First-principles data

- Co14Cu [P42/mnm]: DFT (r2SCAN) heat of formation 0.09 eV atom⁻¹
- orthorhombic LaFeO₃ [Pnma]: r²SCAN+U atomic volume 12.2 Å^3/atom [measured: volume = 12.11 Å³/atom (diffraction)]
- CaMn₂F₆ [P3̄1m]: DFT (r2SCAN) (remark: the magnetic order is undecided) net magnetic moment μ 1.11 μB/atom
- GaZr₃Te₃ [P2₁/m]: DFT (PBEsol) heat of formation -0.80 eV atom⁻¹
- La₄Au [I4/m]: DFT (PBEsol) atomic volume 30.9 Å^3/atom
- Sc₅Ge₄ [Pnma], (010) face: DFT (r2SCAN) adsorption energy of intact CH₄ (r²SCAN) -0.11 eV
- Ca₃SbBO₃ [P6₃/mmc], F interstitial (Fᵢ): r²SCAN, against HSE06's band edges energy of the defect's acceptor level (E_VBM = 0) 0.96 eV, deepest defect level measured from the nearest band edge 0.96 eV
- Hf₂Sn [P6₃/mmc]: DFT (r2SCAN) net magnetic moment μ 0.00 μB/atom
- N₃SO₂F [Cc]: r²SCAN+rVV10 crystallographic density Dx 2.18 g cm⁻³, formation energy ΔEcp relative to the most competing phases 343 meV/atom, atomisation energy per atom 3.94 eV atom⁻¹
- NaLi₂ScBr₆ [C2]: r²SCAN+rVV10 hole polaron level depth (ε_pol − E_VBM) 2.21 eV, EST (hole) 0.73 eV, hole polaron hopping barrier 0.23 eV
- BaB₂Se₆ [Cmce]: DFT (r2SCAN) crystallographic density Dx 4.55 g cm⁻³, formation energy ΔEcp relative to the most competing phases 4 meV/atom, atomisation energy per atom 3.98 eV atom⁻¹
- Ta24W7Co [Fmmm]: DFT (r2SCAN) net magnetic moment μ 0.02 μB/atom
- ZnAlON [P3m1]: hybrid DFT (HSE06) net magnetic moment μ 0.00 μB/atom
- spinel LiTi₂O₄, species: O2: DFT (r2SCAN) ΔE for O₂ release 9.23 eV per molecule, first-stage gravimetric O₂ release capacity 9.6 %
- Rb₃InS₃ [C2/m]: hybrid DFT (HSE06) atomic volume 34.6 Å^3/atom
- Ba₂YTi₃O₈ [P4/mmm]: DFT (r2SCAN) surface energy of the most stable facet and termination 0.47 J/m^2